crystal & space group & system & measured & functional & atomic volume [Å^3/atom] \\
\hline
Cs2Na2HgSb2 & R-3m & - & - & HSE06 & 45.8 \\
Mn3Co4Zn & R-3m & - & - & PBEsol & 11.0 \\
Au$_2$HgSiSe$_4$ & I$\bar{4}$2m & - & - & PET-OMat-S (machine-learned potential) & 26.4 \\
K$_6$Cu$_2$IBr$_3$ & C2 & - & - & PET-MAD-S 1.6 (machine-learned potential) & 38.2 \\
Be$_5$Zr & P6/mmm & - & - & SevenNet-l3i5 (machine-learned potential) & 10.4 \\
Li$_2$O & Fm$\bar{3}$m & - & volume = 8.22 Å³/atom (diffraction) & PBEsol+D3(BJ) & 7.8 \\
Mo$_3$WSSe$_7$ & Pm & - & - & rVV10 & 21.0 \\
PtPdSi$_4$ & P4/mmm & at 5 gigapascals & - & HSE06 & 15.3 \\
Li2LuO6I & R-3 & at 8 GPa & - & r²SCAN & 10.6 \\
HfZr$_5$Rh$_4$Cu$_2$ & I4mm & - & - & HSE06 & 17.4 \\
cubic SnTe & - & - & volume = 31.11 Å³/atom (diffraction) & LDA & 30.3 \\
ZrTiVO & Immm & - & - & rMS-RPBEl & 14.2 \\
SnPtSe$_4$ & Imma & - & - & LDA & 24.1 \\
CaAu$_2$In & P4/mmm & - & - & PET-OMAD-S (machine-learned potential) & 20.8 \\
Ga$_2$Al$_2$N$_3$P & P3m1 & under biaxial strain of +1.6% in the (0001) plane & - & PBEsol & 13.0 \\
Hg$_5$S$_3$SeTe & R3m & - & - & r²SCAN & 28.5 \\